Computed values

ScIn3Cl6 [P21/c] by r²SCAN+rVV10 → calculated density 3.60 g/cm3, signed distance to the hull of all other phases (positive above) 2 meV per atom, E_coh 3.61 eV atom⁻¹
VSbO4 [Cc] by G0W0 with spin-orbit coupling → calculated band-gap energy 2.77 eV
orthorhombic Hg2SO4 [Pmma, No. 51] by evGW0 → calculated band-gap energy 3.70 eV
tetragonal Na2SbBr4 [I4/mmm, No. 139] by r²SCAN+rVV10 → average volume per atom 29.5 Å^3/atom
monoclinic In2ZnI4 [P21, No. 4] by r²SCAN → calculated density 4.70 g/cm3, signed distance to the hull of all other phases (positive above) 9 meV per atom, E_coh 2.22 eV atom⁻¹
monoclinic BiSbS3 [P21/m, No. 11] by r²SCAN (remark: without LO-TO splitting) → ω_max(Γ) 329 cm-1
hexagonal SnAuLi [P63/mmc, No. 194] by r²SCAN → α²F-weighted log-average phonon energy from r2SCAN 6.3 meV, clean-limit London penetration depth (r2SCAN) 39 nm, coherence length ξ of the defect-free superconductor calculated with the r2SCAN functional 595 nm, spread of SC gap Δ(k) over the FS, r2SCAN 75 %, λ⟨ω²⟩ (r2SCAN) 84 meV²
rhombohedral CdI2 [R-3m, No. 166] by r²SCAN+rVV10 → εs 9.8 [expt.: CdI2 (phase not stated): static permittivity 12.9 (in the basal plane, infrared reflectivity)]
half-Heusler CuMgSb [F-43m, No. 216] by r²SCAN → electrical resistivity due to phonon scattering at 300 K in the direction of highest conductivity, calculated with r²SCAN 25.88 μΩ-cm, resistivity ratio of the least conductive to the most conductive direction at the r2SCAN level 1, Ziman resistivity ρe-ph at T = 77 K (r²SCAN) 4.33 μΩ-cm, r2SCAN phonon-limited TCR at 300 K 0.358 % per K, electron transport lifetime τtr at 300 K (Drude model, r2SCAN) 39.6 fs, r2SCAN plasma frequency 2.18 eV
orthorhombic In2BaBr4 [Pmmn, No. 59] by r²SCAN+rVV10 → calculated density 4.94 g/cm3, signed distance to the hull of all other phases (positive above) 50 meV per atom, E_coh 3.39 eV atom⁻¹
rock salt YSe by r²SCAN → intrinsic resistivity at 300 K 38.6 μΩ-cm
monoclinic InZnNaTe3 [Cc, No. 9] by r²SCAN → calculated band-gap energy 1.27 eV
SrCuSn3 [I4mm] by r²SCAN → average volume per atom 25.9 Å^3/atom
hexagonal Zr2SbN [P63/mmc, No. 194] by r²SCAN+rVV10 → width of the photon-energy interval showing hyperbolic behaviour 0.00 eV, C*ab 4, color coordinate L* 77, a* (+ red, − green) 4, b* -1, smallest principal value of ħω_p 4.09 eV
monoclinic TlCs2Sb3O6 [C2, No. 5] by an optimally tuned hybrid with spin-orbit coupling → calculated band-gap energy 3.62 eV
tetragonal Cd2MgLi [I4/mmm, No. 139] by r²SCAN, from the optical spectrum → Drude plasma energy ħω_p 7.63 eV
tetragonal RhNaP [P4/nmm, No. 129] by r²SCAN → magnetic moment 0.00 μB/atom
cubic TaCoSr2O6 [Fm-3m, No. 225] by r²SCAN+U → incompressibility 191 GPa
β-SrCN2 by HSE06 → calculated band-gap energy 4.38 eV
monoclinic LaSBr [P21/c, No. 14] by r²SCAN, of the electrons alone → birefringence Δn 0.144, refraction index 2.208
tetragonal LiGe [I41/a, No. 88] by HSE06 → magnetic moment 0.00 μB/atom
monoclinic IrTe2 [C2/m, No. 12] by phonons alone in r²SCAN, at 300 K → electron mean free path λ at 300 K (r2SCAN) 19.9 nm
orthorhombic Al2NiMg [Cmcm, No. 63] by r²SCAN → width of the photon-energy interval showing hyperbolic behaviour 0.00 eV, C*ab 4, color coordinate L* 77, a* (+ red, − green) 2, b* -3, smallest principal value of ħω_p 4.48 eV
tetragonal Ga2CsSbSe2 [P-4m2, No. 115] by an independent-particle absorption spectrum (r²SCAN+rVV10, shifted to HSE06's gap) → birefringence Δn at 589 nm 0.060, n at 589 nm 2.90, calculated absorption onset relative to the band gap 0.06 eV
trigonal Tc2MoB4C [P3m1, No. 156] by LDA → inverse absorption coefficient α⁻¹ at 30.4 nm from time-dependent density functional theory 15.5 nm, inverse absorption coefficient α⁻¹ at 58.4 nm from time-dependent density functional theory 5.4 nm, reflectance at a wavelength of 30.4 nm from time-dependent density functional theory 0.91 %, reflectance at a wavelength of 58.4 nm from time-dependent density functional theory 39.7 %
monoclinic GaBiO3 [Cm, No. 8] by HSE06 → calculated minimum direct band gap 4.08 eV
rhombohedral NaSbF6 [R-3, No. 148] by r²SCAN → average volume per atom 15.1 Å^3/atom [expt.: NaSbF6 (Fm-3m): volume 17.13 Å³/atom (diffraction)]
NbIrSn [F-43m] by PBEsol, quasi-harmonic to first order → αL (directional mean, 300 K, PBEsol) 5.9 10⁻⁶/K, average linear thermal expansion coefficient from 300 to 1000 K calculated with PBEsol 6.1 10⁻⁶/K, Grüneisen γ (PBEsol, 300 K) 1.66
tetragonal Pb5TaHfTe [P4/nmm, No. 129] by PBEsol, from the Fermi surface → average Drude plasma frequency 4.76 eV
tetragonal K7Se [P4/nmm, No. 129], no spin by r²SCAN → formation energy per atom -0.43 eV atom⁻¹
monoclinic CaTeI [P21/c, No. 14] by r²SCAN+rVV10 → magnetic moment 0.00 μB/atom
monoclinic Ni3BiS3 [C2, No. 5] by r²SCAN → formation energy per atom -0.34 eV atom⁻¹